Ni2InGaO5 in P-1 by r2SCAN+U → largest atomic moment 1.71 μB, magnetisation 0.06 T, lead of parallel spins over the best other order -49 meV per magnetic atom
Co3Ge in Fm-3m by r²SCAN → density 9.18 g/cm³, energy above competing phases 34 meV/atom, cohesive energy 4.53 eV/atom, states at Fermi level 0.74 per eV per atom
Ba3Si(BF4)4F6 in P1 by r²SCAN → energy of formation -3.58 eV per atom
PdCu2Sb2 in P21/c by r2SCAN+rVV10 → net moment 0.00 μB per atom
CrFeB2 in Pmc2_1 by GGA-PBEsol → density 6.71 g/cm³, energy above competing phases 47 meV/atom, states at Fermi level 0.71 per eV per atom
ordered Rb0.5Li0.5O in C2/m by HSE → computed least direct gap 4.46 eV
MgZnFe4O8 in R3m by r2SCAN+U → bulk modulus 183 GPa
AgAuSe in Cmme by r²SCAN → density 9.30 g/cm³, cohesive energy 3.00 eV/atom, states at Fermi level 0.042 per eV per atom
Ge2S3 in R-3 by r2SCAN+rVV10 → net moment 0.00 μB per atom
CuAuGeSe3 in P-1 by r2SCAN+rVV10 → energy of formation -0.17 eV per atom
CrTc2O2F7 in C2/c by HSE → computed band gap 2.29 eV
NaLiRuNbO6 in Pc, (111) surface by r²SCAN → surface energy 0.97 J/m²
TiSn2O4 in C2/m by r²SCAN → shear modulus 20 GPa, Young's modulus 50 GPa
Ca2Pd2O5 in R-3m by r²SCAN → net moment 0.00 μB per atom
stannite-type Cu2ZnSiS4, (001) surface by r²SCAN → surface energy 0.51 J/m²
CaScO2 in R-3m by r²SCAN → bulk modulus 153 GPa
Ti5B9C in Amm2 by r²SCAN → computed band gap 0.00 eV
AgAuF5 in C2 by r2SCAN+rVV10 → volume 14.1 Å³ per atom
Ir2VO7 in Pnma by r2SCAN+rVV10 → density 8.14 g/cm³, energy above competing phases 62 meV/atom, cohesive energy 5.42 eV/atom, states at Fermi level 0.25 per eV per atom
Sc2Ti2O7 in Amm2 by r²SCAN → density 3.67 g/cm³, cohesive energy 6.90 eV/atom
CrNi2Ir in P42/mmc by r²SCAN → largest atomic moment 2.50 μB, magnetisation 0.34 T, size of the spin polarisation at Fermi level 64 %, lead of parallel spins over the best other order 62 meV per magnetic atom
Pb9Ti5O28 in Cmmm by HSE06 with spin-orbit coupling → computed band gap 0.23 eV
CuMoF5 in C2/c by r2SCAN+U → volume 13.7 Å³ per atom
Co2PdBi in P4/nmm by r2SCAN+rVV10 (remark: the magnetic order is undecided) → largest atomic moment 2.16 μB, magnetisation 0.00 T, size of the spin polarisation at Fermi level 0.00 %, lead of parallel spins over the best other order 0.0 meV per magnetic atom
BiNbO4 in Cc by r²SCAN → volume 19.9 Å³ per atom [lab value: BiNbO4 (P-1): volume 13.55 Å³/atom (diffraction)]
MnAl2 in P4/mmm by r²SCAN → volume 16.4 Å³ per atom
Ti5Co8Rh2In5 in I4/m by r²SCAN → density 8.60 g/cm³, energy above competing phases 5 meV/atom, cohesive energy 4.57 eV/atom, states at Fermi level 0.32 per eV per atom
AlGeSiTe in P-3m1 by r2SCAN+rVV10 → bulk modulus 39 GPa
V3O4F2 in Pmn2_1 by HSE06 fit to orders, Monte Carlo → Curie temperature by the fit to orders in HSE06 152 K
Na2BaSiO4 in P2_13 by r²SCAN → net moment 0.00 μB per atom
CaMn4C3 in P4/mmm by GGA-PBEsol → energy of formation -0.02 eV per atom
Sr3Co2RuO9 in C2 by r2SCAN+U → volume 11.9 Å³ per atom